Simulation summary

Formula  Symmetry  Case  Method  Volume [Å³/atom]  experimental value
Ga$_3$BP$_4$  R3m, No. 160  at a pressure of 20 GPa  MACE-MPA-0 (machine-learned potential)  15.7  -
Re-Ag compound Re$_3$Ag  Cmmm, No. 65  -  vdW-DF-cx  15.4  -
HfTiCu  P4/mmm  -  HSE12+SOC  17.1  -
SrZnO2  R-3m  -2.4% biaxial strain in the (0001) plane  DFT (PBEsol)  17.8  unstrained SrZnO2 (Pnma): volume 13.90 Å³/atom (diffraction)
Pt-Pd compound Pt$_5$Pd  P2/m, No. 10  -  OFR2  15.0  -
cadmium tin oxide Cd$_2$Sn$_3$O$_8$  C2/m, No. 12  at a pressure of 4.5 GPa  vdW-DF2  14.6  -
Ti-Ir-Zn-Al compound TiIrZnAl  F$\bar{4}$3m, No. 216  -1% [111] uniaxial strain  MS0  14.2  -
Ga$_3$TeSe$_2$  Cm, No. 8  (001)-plane biaxial strain: -1%  HSE06+D3(BJ)  25.0  -
Ba-Ca-Au compound Ba$_2$CaAu  P4/mmm, No. 123  -  PET-MAD-S 1.6 (machine-learned potential)  42.1  -
Ga$_2$TeSe  R3m, No. 160  -  r2SCAN+D3(BJ)  27.4  -
Mg4ZnO5  I4/mmm  -1.2% biaxial strain in the (001) plane  PET-OMat-S+D3(BJ) (machine-learned potential)  9.3  -
Ag$_2$B$_2$SeTe$_3$  C2, No. 5  -  DFT (PBEsol)  22.0  -
ZnCd$_4$S$_2$Te$_3$  R3m, No. 160  -  PET-MAD-S 1.6 (machine-learned potential)  29.7  -
Sr-Mo-Ir compound SrMoIr  P4/nmm, No. 129  -  SCAN  23.7  -
chalcopyrite magnesium germanium diphosphide  -  (100)-plane biaxial strain: +2%  SevenNet-0 (machine-learned potential)  23.0  -
hexagonal cadmium(II) selenide  -  (11$\bar{2}$0)-plane biaxial strain: -0.5%  DFT (PBEsol)  28.0  unstrained CdSe (P63mc): volume 28.05 Å³/atom (diffraction)
Cs$_2$P$_2$SO$_5$  Imm2, No. 44  (001)-plane biaxial strain: +1%  DFT (PBEsol)  23.7  -
potassium copper iridium hydride K$_2$CuIrH$_6$  P$\bar{3}$m1, No. 164  (0001)-plane biaxial strain: +0.5%  DFT (PBEsol)  13.8  -
L12 TiCo3  Pm-3m  -  MACE-MPA-0 (machine-learned potential)  11.7  volume 11.80 Å³/atom (diffraction)
lead tin sulfide Pb$_3$SnS$_4$  R$\bar{3}$m, No. 166  (0001)-plane biaxial strain: -1.2%  DFT-LDA  23.9  -
magnesium lanthanum copper phosphide MgLaCuP$_2$  P3m1, No. 156  (11$\bar{2}$0)-plane biaxial strain: -2.4%  DFT-LDA  18.9  -
barium strontium indium oxide BaSr$_2$InO  P4/mmm, No. 123  -  hybrid DFT (HSE06)  30.0  -
MgZnSeTe  I2$_1$2$_1$2$_1$, No. 24  at a pressure of 8 GPa  DFT (r2SCAN)  24.4  -
Ga2AlB2N5  R3m  -  r2SCAN+rVV10+SOC  8.9  -